DFT results

With r²SCAN, we obtain for rhombohedral sodium azide a lattice parameter a of 3.587 Å, a length of lattice vector c of 15.27 Å, a theoretical density of 1.903 g/cc, a mean nearest-neighbor separation of 1.505 Å, a shortest N–neighbor distance in the first coordination shell of 1.179 Å and a distance from nitrogen to the furthest atom in its first coordination sphere of 1.179 Å. In the lab, it shows a = 3.646, c = 15.223 Å (β, single crystal, X-ray diffraction) and a density of 1.846 g/cm³ (hexagonal, 293 K).
With GGA-PBEsol, we obtain for face-centered cubic lead a lattice parameter a of 4.935 Å, a theoretical density of 11.45 g/cc, a mean nearest-neighbor separation of 3.490 Å, a shortest Pb–neighbor distance in the first coordination shell of 3.490 Å and a distance from lead to the furthest atom in its first coordination sphere of 3.490 Å. In experiments on it, a = 4.95 Å (polycrystal, 298 K, X-ray powder diffraction) and the density is 11.3 g/cm³ (cubic close-packed).
With GGA-PBEsol, we obtain for LaCu<sub>2</sub> (P6/mmm, No. 191) (+1.6% strain applied along the [0001] axis) a lattice parameter a of 4.255 Å, a length of lattice vector c of 3.810 Å, a theoretical density of 7.394 g/cc, a mean nearest-neighbor separation of 2.674 Å, a shortest Cu–neighbor distance in the first coordination shell of 2.457 Å and a distance from copper to the furthest atom in its first coordination sphere of 2.457 Å. Experimentally, unstrained LaCu2 (P6/mmm) has a = 4.346, c = 3.82 Å (300 K, powder X-ray diffraction).
Calculations on L10 AuCu with GGA-PBEsol yield a lattice parameter a of 2.780 Å, a length of lattice vector c of 3.667 Å, a theoretical density of 15.26 g/cc and a mean nearest-neighbor separation of 2.688 Å. Experimentally, it has a = 2.8, c = 3.67 Å (X-ray diffraction). Experimentally, AuCu (tetra-auricupride, P4/mmm) has a density of 15.03 g/cm³.
Calculations on fluorite-type titanium hydride with r²SCAN yield a lattice parameter a of 4.405 Å, a theoretical density of 3.877 g/cc, a mean nearest-neighbor separation of 1.907 Å and a min. NN distance for Ti of 1.907 Å. Experiment gives TiH2 (Fm-3m) a = 4.461 Å (fcc, made under electron beam, 1 Mrad/s, X-ray diffraction) and a density of 3.752 g/cm³ (fcc).
Calculations on YNiSb (F-43m, No. 216) with GGA-PBEsol yield a lattice parameter a of 6.271 Å, a theoretical density of 7.256 g/cc, a mean nearest-neighbor separation of 2.715 Å, a shortest Y–neighbor distance in the first coordination shell of 2.715 Å and a distance from yttrium to the furthest atom in its first coordination sphere of 2.715 Å. Measurements on it find a = 6.312 Å (diffraction).
With GGA-PBEsol, we obtain for ZrPtGe (F-43m) (-2% biaxial strain in the (111) plane) a lattice parameter a of 6.082 Å, a theoretical density of 10.61 g/cc, a mean nearest-neighbor separation of 2.618 Å, a shortest Ge–neighbor distance in the first coordination shell of 2.615 Å, a distance from germanium to the furthest atom in its first coordination sphere of 2.689 Å and a (111) out-of-plane strain of 1.722 %.
With GGA-PBEsol, we obtain for CsCl-type LaCd (Pm-3m) a lattice parameter a of 3.860 Å, a theoretical density of 7.259 g/cc, a mean nearest-neighbor separation of 3.342 Å, a shortest La–neighbor distance in the first coordination shell of 3.342 Å and a distance from lanthanum to the furthest atom in its first coordination sphere of 3.342 Å. Experiment gives it a = 3.904 Å (CsCl type, 298 K).
Calculations on antiperovskite Ni<sub>3</sub>CdN with GGA-PBEsol yield a lattice parameter a of 3.797 Å, a theoretical density of 9.176 g/cc, a mean nearest-neighbor separation of 2.056 Å, a shortest N–neighbor distance in the first coordination shell of 1.899 Å and a distance from nitrogen to the furthest atom in its first coordination sphere of 1.899 Å. As measured, it has a = 3.848 Å (powder XRD).
Calculations on half-Heusler hafnium nickel tin (at 8 gigapascals) with GGA-PBEsol yield a lattice parameter a of 5.933 Å, a theoretical density of 11.32 g/cc, a mean nearest-neighbor separation of 2.569 Å, a shortest Hf–neighbor distance in the first coordination shell of 2.569 Å, a distance from hafnium to the furthest atom in its first coordination sphere of 2.569 Å and a ΔV/V of -4.947 %. In the lab, HfNiSn (AgAsMg type, F-43m) at ambient pressure shows a density of 10.5 g/cm³ (powder, X-ray density). In the lab, HfNiSn (F-43m) at ambient pressure shows a = 6.084 Å (diffraction).
With GGA-PBEsol, we obtain for zinc-blende cadmium telluride (F-43m, No. 216) (-1% strain applied along the [111] axis) a lattice parameter a of 6.485 Å, a theoretical density of 5.847 g/cc, a mean nearest-neighbor separation of 2.804 Å, a shortest Te–neighbor distance in the first coordination shell of 2.804 Å, a distance from tellurium to the furthest atom in its first coordination sphere of 2.809 Å and a mean lateral strain ε<sub>lat</sub> of 0.298 %. When unstrained CdTe (F-43m) is measured, the density is 5.86 g/cm³ (300 K). When unstrained CdTe (cubic, F-43m) is measured, a = 6.481 Å.
Calculations on pyrite iron disulfide (at 20 gigapascals) with GGA-PBEsol yield a lattice parameter a of 5.173 Å, a theoretical density of 5.756 g/cc, a mean nearest-neighbor separation of 2.133 Å, a shortest Fe–neighbor distance in the first coordination shell of 2.156 Å, a distance from iron to the furthest atom in its first coordination sphere of 2.156 Å and a ΔV/V of -8.485 %. In the lab, FeS2 (pyrite, Pa-3) at ambient pressure shows a = 5.4 Å (natural mineral, XRD Rietveld) and a density of 5 g/cm³.
Calculations on δ′-niobium nitride (P6<sub>3</sub>/mmc, No. 194) with GGA-PBEsol yield a lattice parameter a of 2.958 Å, a length of lattice vector c of 5.509 Å, a theoretical density of 8.505 g/cc, a mean nearest-neighbor separation of 2.194 Å, a shortest N–neighbor distance in the first coordination shell of 2.194 Å and a distance from nitrogen to the furthest atom in its first coordination sphere of 2.194 Å. As measured, NbN (P63/mmc) has a = 2.97, c = 5.55 Å (δ'). As measured, NbN (δ, cubic, Fm-3m) has a density of 8.3 g/cm³.
With GGA-PBEsol, we obtain for w-boron nitride (P6<sub>3</sub>mc, No. 186) a lattice parameter a of 2.542 Å, a length of lattice vector c of 4.204 Å, a theoretical density of 3.502 g/cc, a mean nearest-neighbor separation of 1.560 Å, a shortest B–neighbor distance in the first coordination shell of 1.560 Å and a distance from boron to the furthest atom in its first coordination sphere of 1.574 Å. As measured, it has a = 2.555, c = 4.21 Å (wurtzite, 298 K) and a density of 3.48 g/cm³ (wurtzite, 300 K).
Calculations on tetragonal perovskite lead titanate (at 20 gigapascals) with GGA-PBEsol yield a lattice parameter a of 3.806 Å, a theoretical density of 9.092 g/cc, a mean nearest-neighbor separation of 2.023 Å, a shortest Pb–neighbor distance in the first coordination shell of 2.610 Å, a distance from lead to the furthest atom in its first coordination sphere of 2.692 Å and a ΔV/V of -12.05 %. In experiments on PbTiO3 (P4mm) at ambient pressure, the density is 7.96 g/cm³. In experiments on PbTiO3 (tetragonal, P4mm) at ambient pressure, a = 3.904, c = 4.151 Å.
Calculations on B<sub>2</sub>AsSb (P-4m2, No. 115) with GGA-PBEsol yield a lattice parameter a of 3.535 Å, a length of lattice vector c of 5.021 Å, a theoretical density of 5.777 g/cc, a mean nearest-neighbor separation of 2.140 Å, a shortest Sb–neighbor distance in the first coordination shell of 2.228 Å and a distance from antimony to the furthest atom in its first coordination sphere of 2.228 Å.
Calculations on WC-type tantalum nitride with r²SCAN yield a lattice parameter a of 2.936 Å, a length of lattice vector c of 2.884 Å, a theoretical density of 15.03 g/cc, a mean nearest-neighbor separation of 2.226 Å and a mean Ta–neighbor distance (6 nearest neighbors) of 2.226 Å. When it is measured, a = 2.934, c = 2.883 Å (powder XRD refinement). When TaN (hexagonal) is measured, the density is 14.36 g/cm³ (X-ray density).
Calculations on BaCu<sub>2</sub>S<sub>2</sub> (I4/mmm, No. 139) with GGA-PBEsol yield a lattice parameter a of 3.840 Å, a length of lattice vector c of 12.41 Å, a theoretical density of 5.965 g/cc, a mean nearest-neighbor separation of 2.534 Å, a shortest Cu–neighbor distance in the first coordination shell of 2.364 Å and a distance from copper to the furthest atom in its first coordination sphere of 2.364 Å. Experiment gives it a = 3.91 Å.
With r²SCAN, we obtain for NbAlC (P4/nmm, No. 129) a lattice parameter a of 3.163 Å, a length of lattice vector c of 7.843 Å, a theoretical density of 5.584 g/cc and a mean nearest-neighbor separation of 2.063 Å.
With r²SCAN, we obtain for K2NiF4-type barium orthostannate a lattice parameter a of 4.161 Å, a length of lattice vector c of 13.32 Å, a theoretical density of 6.586 g/cc and a mean nearest-neighbor separation of 2.236 Å. In the lab, it shows a = 4.13, c = 13.27 Å (diffraction). In the lab, Ba2SnO4 (I4/mmm) shows a density of 6.4 g/cm³ (nanostructure, experimental, nanocrystalline powder, hydrostatic in toluene).
Calculations on scheelite-type BaMoO4 (I41/a) (at 6 GPa) with GGA-PBEsol yield a lattice parameter a of 5.466 Å, a theoretical density of 5.453 g/cc, a mean nearest-neighbor separation of 1.912 Å, a shortest Mo–neighbor distance in the first coordination shell of 1.769 Å, a distance from molybdenum to the furthest atom in its first coordination sphere of 1.769 Å and a ΔV/V of -7.650 %. Experiment gives BaMoO4 (I41/a) at ambient pressure a density of 4.975 g/cm³ (298 K). Experiment gives BaMoO4 (tetragonal, I41/a) at ambient pressure a = 5.58, c = 12.82 Å.
With GGA-PBEsol, we obtain for Ga<sub>2</sub>AlN<sub>3</sub> (P3m1, No. 156) ((0001) in-plane biaxial strain of +2%) a lattice parameter a of 3.215 Å, a length of lattice vector c of 7.656 Å, a theoretical density of 5.051 g/cc, a mean nearest-neighbor separation of 1.931 Å, a shortest Al–neighbor distance in the first coordination shell of 1.892 Å and a distance from aluminum to the furthest atom in its first coordination sphere of 1.942 Å.
With GGA-PBEsol, we obtain for GaAlSb2 (P-4m2) (at 6 GPa) a lattice parameter a of 4.215 Å, a length of lattice vector c of 5.947 Å, a theoretical density of 5.346 g/cc, a mean nearest-neighbor separation of 2.576 Å, a shortest Ga–neighbor distance in the first coordination shell of 2.573 Å and a distance from gallium to the furthest atom in its first coordination sphere of 2.573 Å.
Calculations on B2 SiRu with GGA-PBEsol yield a lattice parameter a of 2.909 Å, a theoretical density of 8.713 g/cc, a mean nearest-neighbor separation of 2.519 Å and a mean Si–neighbor distance (8 nearest neighbors) of 2.519 Å. As measured, it has a = 2.9 Å (α, CsCl type) and a density of 8.5 g/cm³ (β, B2).